Simulation summary

We ran r²SCAN+U ΔSCF, scaled to measurement on Sr₂LaGaO₅ (space group Fmmm, No. 69) and found that its est. first 4f-to-5d transition energy of Ce(III) in absorption is 2.71 eV.

When CaMg2N2 (space group P-3m1) is calculated with r²SCAN+U ΔSCF, scaled to measurement, the est. first 4f-to-5d transition energy of Ce(III) in absorption is 1.82 eV.

We ran PBEsol ΔSCF, scaled to measurement on LaPO₄ (space group P2₁/c, No. 14) and found that its est. first 4f-to-5d transition energy of Ce(III) in absorption is 4.50 eV.

When La₄Ga₂O₉ (space group P2₁/c, No. 14) (site: La4) is calculated with PBEsol ΔSCF, scaled to measurement, the est. first 4f-to-5d transition energy of Ce(III) in absorption is 3.12 eV.

When Y₄Ga₂O₉ (space group P2₁/c, No. 14) is calculated with PBEsol ΔSCF, scaled to measurement, the est. first 4f-to-5d transition energy of Ce(III) in absorption is 3.15 eV.

We ran PBEsol ΔSCF, scaled to measurement on Y₂ZrO₅ (space group C2/c, No. 15) (remark: in a strongly distorted host) and found that its est. first 4f-to-5d transition energy of Ce(III) in absorption is 3.04 eV.

We ran PBEsol ΔSCF, scaled to measurement on orthorhombic CaHfO₃ and found that its est. first 4f-to-5d transition energy of Ce(III) in absorption is 3.78 eV.

We ran r²SCAN+U ΔSCF, scaled to measurement on monoclinic Rb₂KYF₆ and found that its est. first 4f-to-5d transition energy of Ce(III) in absorption is 3.94 eV.